Simulation summary

Calculations on MnP-type nickel monosilicide (001) (space group Pnma) (NM calculation) with GGA-PBEsol yield an E_vac − EF of 4.52 eV. In the lab, NiSi (Pnma) shows a work function of 4.84 eV (approximate value).

With r²SCAN, we obtain for Pd₈GaGe₂ (space group Immm) a bulk modulus B of 166 GPa.

With Boltzmann equation in PET-MAD, on a structure that the potential relaxed and DFT didn't, we obtain for LuYO2(O2) (space group Cm) (temperature: 300) a wave-like tunneling fraction of κL at room temperature from the Boltzmann transport equation with a machine learning potential of 1.29 %, a τ_4ph⁻¹/τ_tot⁻¹ for heat-carrying phonons at room temperature (machine-learned potential, Boltzmann equation) of 3.4 %, a MLIP-BTE mean free path Λ50 at 50% thermal conductivity accumulation at room temperature of 38.1 nm, a phonon thermal conductivity along a at room temperature from the BTE with MLIP force constants of 14.37 W/(m·K), a MLIP-BTE κl ∥ b at room temperature of 13.73 W/(m·K) and a c-axis phonon thermal conductivity κph at room temperature (Boltzmann transport equation, MLFF) of 9.93 W/(m·K).

With an optimally tuned hybrid with spin-orbit coupling, we obtain for Sr4Ti3O10 (space group I4/mmm) a calculated band gap Eg of 3.83 eV. In the lab, Sr4Ti3O10 (I4/mmm) shows a band gap of 3.39 eV (film, 49.3 nm, in the basal plane, ellipsometry and reflectivity).